Calculated properties

r2SCAN run on Ca2Co3Cu (space group R-3m) finished: mean atomic volume = 16.0 Å^3/atom
r2SCAN run on WV2C3 (space group Cm) finished: mean atomic volume = 9.6 Å^3/atom
TM run on Cu3VS4 (space group P-43m) finished: mean atomic volume = 17.5 Å^3/atom [measured: volume 19.59 Å³/atom (diffraction)]
r2SCAN+D3(BJ) run on Hf2ZrTiN4 (space group Pmmm) finished: mean atomic volume = 11.1 Å^3/atom
r2SCAN run on Ta2P2TeSe (space group C2) finished: mean atomic volume = 18.8 Å^3/atom
MACE-MPA-0 (machine-learned potential) run on Y3ZnGa3Ge2 (space group P-62m) finished: mean atomic volume = 20.7 Å^3/atom
PET-OMat-S (machine-learned potential) run on Al2PBi (space group I-42d), +3% axial strain in the [001] direction finished: mean atomic volume = 26.4 Å^3/atom
SOGGA11 run on zinc-blende MgTe finished: mean atomic volume = 36.1 Å^3/atom [measured: MgTe (P63mc): volume 32.42 Å³/atom (diffraction)]